Relaxed structures from a DFT study of Ge (Fd-3m) with Mg on 1.56% of the Ge sites (6.8×10²⁰ cm⁻³); periodic array of neutral dopants, at the undoped r2SCAN lattice

They can include metastable forms, forms that only their symmetry keeps from distorting, and reference structures, such as a clean host or a free molecule. Many lattices were held, and may come from another functional.

A doped cell (63 Ge and 1 Mg atoms), relaxed in r2SCAN on the undoped crystal's lattice:
64
Lattice="11.353 0 0 0 11.353 0 0 0 11.353" pbc="T T T"
Ge 0.724 0.688 0.719
Ge 6.377 0.734 0.721
Ge 3.546 3.545 0.703
Ge 9.207 3.558 0.719
Ge 0.705 6.389 0.702
Ge 6.392 6.389 0.704
Ge 3.552 9.23 0.704
Ge 9.247 9.218 0.717
Ge 4.955 2.135 2.141
Ge 10.642 2.124 2.117
Ge 2.126 4.968 2.123
Ge 7.807 4.982 2.139
Ge 4.971 7.809 2.126
Ge 10.645 7.797 2.14
Ge 2.144 10.641 2.141
Ge 7.809 10.648 2.118
Ge 3.548 0.713 3.543
Ge 9.225 0.711 3.546
Ge 0.707 3.544 3.542
Ge 6.393 3.547 3.548
Ge 3.548 6.387 3.546
Ge 9.226 6.389 3.544
Ge 0.706 9.231 3.55
Ge 6.392 9.229 3.545
Ge 10.648 4.983 4.949
Ge 4.953 10.644 4.949
Ge 2.146 2.134 4.951
Ge 7.811 2.129 4.974
Ge 4.971 4.967 4.968
Ge 2.129 7.809 4.968
Ge 7.806 7.793 4.952
Ge 10.643 10.651 4.977
Ge 0.724 0.735 6.374
Ge 6.374 0.691 6.37
Ge 3.551 3.547 6.39
Ge 9.248 3.563 6.373
Ge 0.707 6.389 6.388
Ge 6.392 6.386 6.389
Ge 3.549 9.23 6.389
Ge 9.205 9.215 6.375
Ge 4.978 2.128 7.807
Ge 10.691 2.178 7.758
Ge 2.143 4.982 7.804
Ge 7.812 4.96 7.809
Ge 4.956 7.794 7.803
Ge 10.642 7.817 7.808
Ge 2.122 10.649 7.806
Ge 7.759 10.601 7.755
Ge 3.55 0.711 9.222
Mg 9.222 0.713 9.22
Ge 0.722 3.56 9.203
Ge 6.376 3.562 9.244
Ge 3.548 6.39 9.223
Ge 9.227 6.388 9.223
Ge 0.721 9.218 9.243
Ge 6.379 9.215 9.203
Ge 2.121 2.126 10.638
Ge 4.954 4.983 10.644
Ge 10.642 4.959 10.639
Ge 2.143 7.797 10.642
Ge 7.812 7.817 10.639
Ge 4.979 10.65 10.64
Ge 7.761 2.178 10.688
Ge 10.689 10.605 10.685
